First-principles data

Within LDA, K2ClBr (No. 166) is found to have a lattice constant a of 4.402 Å, a c-axis lattice parameter of 21.62 Å, a crystal density of 2.657 g cm⁻³, a mean nearest-neighbor separation of 3.090 Å and a shortest interatomic distance of 3.063 Å.

Within PBEsol+D3(BJ), germanium replacing gallium (Ge_Ga) in GaBP2 (No. 156) (1 in 9) (remark: doubtful: it includes the strain energy of another functional's geometry) is found to have an energy of substitution of 0.87 eV.

Within SevenNet-l3i5 (machine-learned potential), the Sn4PbSe5(110) surface (No. 139) (12.0 Å film) is found to have a surface formation energy of 0.10 J/m².

Within PBEsol, oxygen replacing nitrogen (O_N) (next to 5 Mo and 1 W) in MoWN2 (No. 31) (6.25% O) is found to have a D(E) averaged from about 0.4 eV below to about 0.4 eV above EF of 0.425 states/eV per atom.

Within PBE, the (010) surface of ScInAlN3 (Imm2) (8.9 Å film) is found to have an electron affinity of 2.69 eV.

HgMg5Cd6S6Te6 (No. 157) was studied in WC, where its theoretical electronic band gap equals 0.40 eV.

Within vdW-DF2, CrCuBr4 (No. 10) is found to have an atomic volume of 27.7 Å³/atom.

A neutral titanium-site vacancy (V_Ti) in gamma AlTi (32-atom cell) was studied in PBEsol, where its D(E) averaged from about 0.4 eV below to about 0.4 eV above EF equals 0.923 states/eV per atom.

the MnP-type PdGe(100) surface (No. 62) (11.4 Å film) was studied in r2SCAN (remark: doubtful: it includes the strain energy of another functional's geometry), where its surface formation energy equals 1.44 J/m².

Within r2SCAN, arsenic replacing tellurium (As_Te) in AlNaSTe (No. 25) (1 in 8) is found to have a total spin moment per cell of 1 μ_B and a maximum site-projected spin moment of 0.306 μ_B.

Within r2SCAN, AuPtAg (No. 15) is found to have a ΔEf of -0.01 eV/atom.

Within PBEsol, a neutral H interstitial in HfSn3O8 (Cmmm) (24-atom cell, from the pure elements) (remark: doubtful: it includes the strain energy of another functional's geometry) is found to have a formation energy of 0.69 eV.

Within PBE, Zr (No. 63) is found to have a lattice constant a of 3.235 Å, a lattice parameter b of 5.596 Å, a c-axis lattice parameter of 5.170 Å, a crystal density of 6.474 g cm⁻³, a mean nearest-neighbor separation of 3.188 Å and an average distance between Zr and its 12 nearest neighbours of 3.211 Å. Experimentally, Zr (P63/mmc) has a density of 6.506 g/cm³ (at STP).

Within PBEsol, the Sn3Hg(0001) surface (No. 194) (11.0 Å film) is found to have a surface formation energy of 0.40 J/m².

the NbP(110) surface (No. 109) (4.7 Å film) was studied in HSE06, where its electron work function equals 4.62 eV.

Na3SbO4 (No. 13) was studied in PBE, where its ⟨ε∞⟩ equals 3.262 and its mean long-wavelength refractive index equals 1.806.

Within HSE06@PBE, hexagonal CdS is found to have a theoretical widest gap in the density of states around EF of 2.206 eV and a theoretical gap between the highest occupied and lowest unoccupied levels of 2.206 eV. As measured, CdS (P63mc) has a band gap of 2.42 eV (wurtzite, at Γ).

The (11-20) surface of BeCdHgSe3 (P3m1) (8.1 Å film) was studied in r2SCAN, where its electron affinity equals 4.24 eV.

Within PBE, the (110) surface of TaRu2Al (P4/mmm) (4.4 Å film) is found to have an electron work function of 4.63 eV.

Cu2Th (No. 191) was studied in MACE-MPA-0 (machine-learned potential), where its compression modulus equals 101 GPa.

Within r2SCAN, the (100) surface of LaAgOS (P4/nmm) (4.1 Å film) is found to have a surface formation energy of 0.80 J/m².

the NbTaC2(110) surface (No. 123) (8.9 Å film) was studied in MACE-MPA-0 (machine-learned potential), where its surface formation energy equals 1.74 J/m².

LuSiGeNbO8 (I-4m2) was studied in SevenNet-l3i5 (machine-learned potential), where its ΔEf equals -2.60 eV/atom.

Within PBEsol, Ga substituting for Si in tetragonal WSi2 (I4/mmm) (1 in 18) is found to have a lattice constant a of 3.205 Å, a c-axis lattice parameter of 7.861 Å, an avg. dopant–NN distance (10 neighbors) of 2.639 Å and a relative change in mean atomic volume of 0.620 %.

Within PBE+D3(BJ), a sheet of MoW3S6Se2 (No. 8) (1 layer) is found to have a mh* (harmonic average over directions) of 0.485 mₑ.

Within PBE, rock-salt MgS is found to have a lattice constant a of 5.230 Å, a crystal density of 2.617 g cm⁻³, a mean nearest-neighbor separation of 2.615 Å and an average distance between S and its 6 nearest neighbours of 2.615 Å. In experiments on MgS (Fm-3m), a = 5.2 Å (cubic, 298 K) and the density is 2.66 g/cm³ (calculated from X-ray cell).

the Si3C(11-20) surface (No. 160) (4.9 Å film) was studied in r2SCAN, where its theoretical electronic band gap equals 0.00 eV.

A neutral cadmium-site vacancy (V_Cd) in CdPbI4 (No. 166) (24-atom cell) was studied in PBE+D3(BJ), where its mean radial displacement of the defect's first coordination shell (positive outward) equals 0.005 Å and its maximum displacement of a host atom from its unrelaxed position equals 0.058 Å.

Within PBEsol, rock-salt ZnO (No. 225) is found to have a G_VRH of 69.16 GPa, a Young's modulus (Voigt–Reuss–Hill average) of 184.8 GPa, a second-order elastic constant C11 of 255.2 GPa, a second-order elastic constant C12 of 153.3 GPa, a second-order elastic constant C44 of 84.90 GPa and a Poisson's ratio νH in the Hill approximation of 0.336. In the lab, ZnO (P63mc) shows a shear modulus of 45.6 GPa (polycrystal, 298 K, density 5700 kg/m3, read from graph), a Young's modulus of 124 GPa (298 K) and a Poisson's ratio of 0.345 (isotropic average of measured elastic constants).

Within PBE+D3(BJ), Mo2SSe2Te (No. 11) is found to have a theoretical Eg^dir of 1.186 eV.

Within HSEsol, the (11-20) surface of InAl3N4 (P3m1) (8.0 Å film) is found to have a theoretical electronic band gap of 2.51 eV.

Within Stillinger-Weber (force field), Zn4Hg4S4Te3Se (P3m1) is found to have a second-order elastic constant C44 of 22.55 GPa, a highest Γ-point phonon frequency of the simulation cell of 402.6 cm^-1 and a ZnHgSSe–ZnHgSTe mixing energy (P3m1 endmembers as reference) of 0.669 meV atom⁻¹.